Cd5S3Te2 (space group Imm2) by GGA-PBEsol -> V/N 28.2 A^3/atom
trigonal BaMgAu2As2 (space group P-3m1) by r²SCAN -> formation energy per atom -0.75 eV/atom
orthorhombic CuGaS2 (space group Ima2) by r²SCAN -> calculated bandgap energy 0.00 eV [lab value: CuGaS2 (chalcopyrite, I-42d): band gap 2.49 eV (direct)]
V3NP (space group I4/mcm) by mBEEF -> D(E) averaged from about 0.2 eV below to about 0.2 eV above EF 0.837 states/eV per atom
orthorhombic MgIrSn2 (space group Cmcm), +1.5% uniaxial strain along [001] by LDA -> D(E) averaged from about 0.2 eV below to about 0.2 eV above EF 0.298 states/eV per atom
rhombohedral Zr6NO (space group R-3) by r²SCAN -> calculated bandgap energy 0.00 eV
rhombohedral Mn2Co4AlGe (space group R-3m) by PET-OMat-S (machine-learned potential) -> polycrystalline shear modulus in the Voigt-Reuss-Hill approximation 103.9 GPa, modulus of elasticity (Hill average) 268.4 GPa, elastic stiffness c11 377.4 GPa, elastic stiffness c12 146.6 GPa, elastic stiffness c13 120.7 GPa, elastic stiffness c33 404.5 GPa
orthorhombic SrCaBi6 (space group Amm2) by r²SCAN (remark: doubtful: it includes the strain energy of another functional's geometry) -> ΔE relative to the P4/mmm configuration -0.409 meV atom⁻¹
orthorhombic CsRb3Mn2Sb4 (space group Amm2) by MACE-MPA-0 (machine-learned potential) -> V/N 37.9 A^3/atom
Si2H6Zn (space group P21/c) by r2SCAN+D3(BJ) -> V/N 12.7 A^3/atom
YCoIn5 (space group P4/mmm), +0.8% uniaxial strain along [001] by r²SCAN -> V/N 22.1 A^3/atom
ZrTi2Se6 (space group C2/m), -2% biaxial strain in the (001) plane by r2SCAN+D3(BJ) -> D(E) averaged from about 0.2 eV below to about 0.2 eV above EF 0.155 states/eV per atom, strain energy per atom 4.093 meV atom⁻¹, half-trace of the in-plane stress tensor (compression negative) -1.252 GPa
tetragonal Ti7Bi (space group I4/mmm) by r²SCAN -> formation energy per atom -0.06 eV/atom
D019 MoIr3, -1.5% uniaxial strain along [1-100] by HSE -> V/N 14.1 A^3/atom [lab value: unstrained MoIr3 (P63/mmc): volume 14.29 Å³/atom (diffraction)]
NaGaAs (space group C2/m) by r²SCAN -> calculated bandgap energy 0.46 eV
RuCo2Pt5Ni2 (space group P2/m) by GGA-PBEsol -> Ru-site bond length averaged over the 12 nearest neighbours 2.669 angstrom
monoclinic Ti2IrAl5 (space group C2/m) by PET-OMat-S (machine-learned potential) -> V/N 15.6 A^3/atom
trigonal Au7Ni2 (space group P-31m) by GGA-PBEsol (remark: doubtful: the average over energy may be far from the value at the Fermi level itself, and can even change the other way) -> D(E) averaged from about 0.2 eV below to about 0.2 eV above EF 0.610 states/eV per atom
orthorhombic TiCo (space group Pnma) by r²SCAN -> D(E) averaged from about 0.2 eV below to about 0.2 eV above EF 0.854 states/eV per atom
hexagonal InBi2 (space group P6/mmm), -0.8% uniaxial strain along [1-100] by optB88-vdW (remark: doubtful) -> mean Fermi speed 10.02 10⁵ m/s
monoclinic Hf2NbVO8F2 (space group Cm) by HSE12s -> calculated minimum direct band gap 5.006 eV
monoclinic AgZnPS2O2 (space group C2) by DD-RSH-CAM -> calculated minimum direct band gap 5.219 eV
tetragonal Ru5Au (space group P4/mmm) by vdW-DF-cx -> D(E) averaged from about 0.2 eV below to about 0.2 eV above EF 1.113 states/eV per atom
Pt2ZnAl2 (space group P-3m1), at 8 GPa by HSEsol -> V/N 15.0 A^3/atom
cubic TiRh2Al (space group Fm-3m) by LAK -> V/N 14.5 A^3/atom
cubic MnFeRhGe (space group F-43m), -2.4% biaxial strain in the (111) plane by GGA-PBEsol -> V/N 12.0 A^3/atom
AuAg2Sn2 (space group Pmma) by GGA-PBEsol -> formation energy per atom -0.01 eV/atom
trigonal HfZrSnSe6 (space group P3m1) by r²SCAN -> formation energy per atom -0.85 eV/atom
orthorhombic Cu2HgPbS2Se2 (space group Fmm2) by SevenNet-0 (machine-learned potential) (remark: without LO-TO splitting) -> highest Γ-point phonon frequency 262 cm^-1
hexagonal Ag3Sn (space group P63/mmc) by HSE -> D(E) averaged from about 0.2 eV below to about 0.2 eV above EF 0.180 states/eV per atom
tetragonal WOs2Ni (space group P4/mmm), on the lattice of WFe2Ni by GGA-PBEsol -> magnetic moment 0.00 μ_B/atom
monoclinic Pd5Ni (space group C2/m) by HSE (remark: doubtful: the cell isn't fully relaxed) -> V/N 14.6 A^3/atom